sodium indium telluride (NaInTe$_2$) (space group I4/mcm), (101) facet, film thickness 5.4 Å
functional: PBE0@PBE
electron affinity: 2.54 eV

Lu-Ga compound LuGa$_3$ (space group Pm$\bar{3}$m), Ta-on-Lu substitution, 12.5% Ta-doped
functional: GGA-PBEsol
lattice constant a: 4.124 Å
mean distance from the doped site to its 12 nearest neighbours: 2.872 Å
change in volume per atom: -1.451 %

hexagonal lanthanum chloride
functional: LDA
volume: 24.8 Å³/atom

Z-phase CrNbN
functional: LDA
density of states within about 0.4 eV of the Fermi level: 0.405 states/eV per atom

nickel monoboride (NiB) (space group Cmcm)
functional: GGA-PBE
volume: 8.1 Å³/atom
expt.: volume 8.02 Å³/atom (diffraction)

tungsten disulfide (WS$_2$) (space group P6$_3$/mmc), isolated sheet, 2 monolayers
functional: GGA-PBEsol
electron affinity: 3.95 eV
expt.: WS2 (R3m): electron affinity 3.62 eV (film, 1 layer, inverse photoemission with UPS)

δ′-Ti2N (space group I41/amd), neutral N vacancy, 30-atom cell
functional: GGA-PBEsol
density of states within about 0.4 eV of the Fermi level: 0.581 states/eV per atom

Al3As2Bi (space group I-4m2), (100) surface, 10.4 Å film
functional: GGA-PBE
remark: doubtful: it includes the strain energy of another functional's geometry
surface energy: 0.53 J/m2

GaInSeTe (space group P3m1), isolated sheet, 3 monolayers
functional: PBE+D3(BJ)
mean distance to the nearest neighbour: 2.641 Å
height between the outermost atoms: 21.83 Å
mean spacing of the layers: 8.301 Å

MoSe2, Fe substituting for Mo in a sheet, 25% Fe
functional: HSE
remark: doubtful: the k-points may have missed a band edge, or a crossing of bands
calculated widest gap near the Fermi level: 0.336 eV
calculated gap between filled and empty levels: 0.336 eV

TiHfGe$_2$Si$_2$ (space group F222), (110) facet, film thickness 8.6 Å
functional: GGA-PBEsol
work function: 4.16 eV

tin diselenide (SnSe$_2$) (space group Fd$\bar{3}$m), (001) facet, film thickness 5.5 Å
functional: GGA-PBE
electron affinity: 4.87 eV
expt.: SnSe2 (P-3m1): electron affinity 5.18 eV (n-type)